{"compound": "ScGa2AlO6", "space_group": "R3", "system": "-0.5% uniaxial strain along [11-20]", "method": "MACE-MPA-0 (machine-learned potential)", "atomic volume [Å³ per atom]": 10.1}
{"compound": "Mg2SnSiN4", "space_group": "I-4, #82", "system": "ε_biax = +1.5% in the (100) plane", "method": "PET-OMat-S (machine-learned potential)", "atomic volume [Å³ per atom]": 12.7}
{"compound": "AuBr", "space_group": "F-43m, #216", "method": "RPBE+D3", "atomic volume [Å³ per atom]": 30.3, "expt.": "AuBr (I41/amd): volume 27.85 Å³/atom (diffraction)"}
{"compound": "W3MoS4Se4", "space_group": "Pm", "system": "-1.5% uniaxial strain along [010]", "method": "PET-MAD-S 1.6+D3(BJ) (machine-learned potential)", "atomic volume [Å³ per atom]": 19.2}
{"compound": "RuNiGe2", "space_group": "Pmn21, #31", "system": "ε_biax = -2% in the (010) plane", "method": "GGA-PBEsol", "atomic volume [Å³ per atom]": 13.7}
{"compound": "Hf3ZrO8", "space_group": "Amm2, #38", "system": "ε_biax = +1.6% in the (100) plane", "method": "PET-OMAD-S+D3(BJ) (machine-learned potential)", "atomic volume [Å³ per atom]": 10.9}
{"compound": "HfWO4", "space_group": "Pmn21, #31", "system": "P = 2 GPa", "method": "GGA-PBE", "atomic volume [Å³ per atom]": 12.1}
{"compound": "In2GaAs2Sb", "space_group": "P3m1, #156", "method": "PET-OMAD-S (machine-learned potential)", "atomic volume [Å³ per atom]": 28.5}